We ran r²SCAN+SOC on RhCu₂Al₄ (space group R3̄m, No. 166) and found that its average volume per atom is 14.3 Å³/atom.
When SrPt3Si2 (space group P6/mmm) is calculated with PET-MAD-S 1.6 (machine-learned potential), the single-crystal elastic constant C44 is 56.65 GPa, the Poisson's ratio (Hill) is 0.304, the aggregate compressional wave velocity VP is 4.516 km/s, the polycrystalline transverse sound velocity is 2.398 km/s and the Debye temperature ΘD from the average sound velocity is 306.9 K.
When LaGaSe₂ (space group P2₁, No. 4) (+1% biaxial strain in the (001) plane) is calculated with B1WC, the calculated smallest direct gap is 1.479 eV.
We ran optB88-vdW on Nb₃Se₂Te₄ (space group P3m1, No. 156) (remark: without LO-TO splitting) and found that its highest phonon wavenumber at q = 0 (without LO–TO splitting) is 258 1/cm.
When δ-Pd2Al3 (space group P-3m1) is calculated with optB88-vdW, the average volume per atom is 16.3 Å³/atom.
We ran r²SCAN+D3(BJ) on Sn3S2Se4 (space group P-3m1) (+1.5% biaxial strain in the (0001) plane) (remark: without LO-TO splitting) and found that its highest phonon wavenumber at q = 0 (without LO–TO splitting) is 317 1/cm.
We ran DFT-PBEsol on Pb₄MgSe₅ (space group R3̄m, No. 166) and found that its ΔHf is -0.66 eV/atom.
We ran TM on rock-salt TiC (space group Fm-3m) and found that its average volume per atom is 10.1 Å³/atom. In experiments on it, the volume is 10.13 Å³/atom (diffraction).
We ran GFN1-xTB (tight binding) on ordered In₀.₄Al₀.₆P (space group I4̄m2, No. 119) and found that its bulk modulus B0 is 70 GPa.
When Zr2Ta2CoIrSi4 (space group C222) is calculated with DFT-PBEsol, the magnetic moment per atom is 0.10 μB/atom.
We ran MS-PBEl on ordered PbSe₀.₅Te₀.₅ (space group P4/nmm, No. 129) and found that its ΔHf is -0.41 eV/atom.
When Ba₆NaCd₂In₃ (space group Immm, No. 71) (+2% biaxial strain in the (010) plane) is calculated with PET-OMAD-S (machine-learned potential), the min. optical phonon freq. at Γ (imag. as negative) is 13.30 1/cm.
We ran r²SCAN+D3(BJ) on BiSbSTe2 (space group Cm) (-2% uniaxial strain along [010]) and found that its energy relative to the unstrained structure is 2.563 meV per atom and its stress along the uniaxial loading direction (positive for tension) is -1.345 GPa.
When Rb2InGaS4 (space group P2/m) is calculated with DFT (LDA) (remark: doubtful: it includes the strain energy of another functional's geometry), the ΔHf is -0.97 eV/atom.
When SrMgPtGe₂ (space group I4̄m2, No. 119) (+0.75% biaxial strain in the (001) plane) is calculated with hybrid DFT (HSE06) (remark: without LO-TO splitting), the highest phonon wavenumber at q = 0 (without LO–TO splitting) is 284 1/cm.
When Ba2GaTaO6 (space group Fm-3m) is calculated with r²SCAN+D3(BJ)-ATM, the ΔHf is -3.06 eV/atom.
When WAl (space group Fd3̄m, No. 227) is calculated with RPA@r²SCAN (remark: doubtful: it includes the strain energy of another functional's geometry), the ΔHf is -0.02 eV/atom.
We ran BEEF-vdW on TiMoCN (space group P6̄, No. 174) and found that its average volume per atom is 11.0 Å³/atom.
When Cu2In4SbPSe4 (space group C222) is calculated with PET-OMat-S (machine-learned potential), the min. optical phonon freq. at Γ (imag. as negative) is 39.66 1/cm.
When LiTi₂As₃ (space group P4̄m2, No. 115) is calculated with DFT (LDA), the D(E) averaged from about 0.2 eV below to about 0.2 eV above EF is 0.503 states/eV per atom.
We ran PET-OMat-S (machine-learned potential) on MgAuCuSn (space group F4̄3m, No. 216) (remark: doubtful: the cell is unstable against strain in DFT) and found that its single-crystal elastic constant C11 is 63.70 GPa, its single-crystal elastic constant C12 is 79.53 GPa and its single-crystal elastic constant C44 is 8.46 GPa.
When PbSnTe2 (space group R3m) is calculated with CHGNet 0.3.0 (machine-learned potential), the average volume per atom is 34.2 Å³/atom.
We ran hybrid DFT (HSE06) on Ta₅Pt (space group C2/m, No. 12) (-0.75% biaxial strain in the (100) plane) and found that its calculated band gap Eg is 0.00 eV.
We ran DFT-PBEsol on Lu₅TlWO₁₂ (space group P1, No. 1) and found that its static relative permittivity is 23.1.